Simulation summary

formula & space group & system & measured & method & result \\
\hline
monoclinic Mo2ZrO8 & C2/m, No. 12 & [100]–[010] shear strain: +1.12% & - & rVV10 & calculated smallest direct gap 3.046 eV \\
Li2ZnSiSe4 & I-4 & - & - & r²SCAN & lowest optical phonon at the zone centre (negative if imaginary) 70.62 cm⁻¹ \\
wolframite TaInO4 & P2/c, No. 13 & - & volume = 11.98 Å³/atom (diffraction) & vdW-DF3-opt1 & volume 12.1 Å³ per atom \\
rhombohedral ZnGaScO4 & R3m, No. 160 & biaxial ε∥ = -0.75%, (0001) plane & - & r²SCAN & static dielectric constant 14.1 \\